According to DFT (PBE), a sheet of WS2 (uniaxial ΔL/L_0 = +3.2% along the in-plane direction orthogonal to a shortest lattice vector) has an ionization energy of 5.64 eV.
According to WC, CsPbClBr2 (P4/mmm) has a calculated smallest valence-to-conduction band gap at the same k-point of 1.240 eV. In the lab, CsPbClBr2 (alloy, Pnma) shows a band gap of 2.59 eV.